With BEEF-vdW, we obtain for Cs2NaGaBr6 [Fm-3m] (on the lattice of Cs2NaInBr6) a VRH Poisson's ratio of 0.242, an aggregate compressional wave velocity VP of 2.418 km s⁻¹, a transverse elastic wave velocity in the polycrystal of 1.411 km s⁻¹ and a Debye temperature ΘD from the average sound velocity of 139.1 K.
Experimentally, NiAl (Pm-3m) has a Poisson's ratio of 0.313 (polycrystal, 295 K). Calculations on B2 nickel monoaluminide [Pm-3m] with r2SCAN (remark: doubtful) yield a VRH Poisson's ratio of 0.302 and an aggregate compressional wave velocity VP of 6.992 km s⁻¹.
With r2SCAN, we obtain for AsBaK [F-43m] a VRH Poisson's ratio of 0.292, an aggregate compressional wave velocity VP of 3.356 km s⁻¹, a transverse elastic wave velocity in the polycrystal of 1.820 km s⁻¹ and a Debye temperature ΘD from the average sound velocity of 177.4 K.
With HISS, we obtain for Mo7Ru [Im-3m] a VRH Poisson's ratio of 0.314, an aggregate compressional wave velocity VP of 6.707 km s⁻¹, a transverse elastic wave velocity in the polycrystal of 3.496 km s⁻¹ and a Debye temperature ΘD from the average sound velocity of 471.5 K.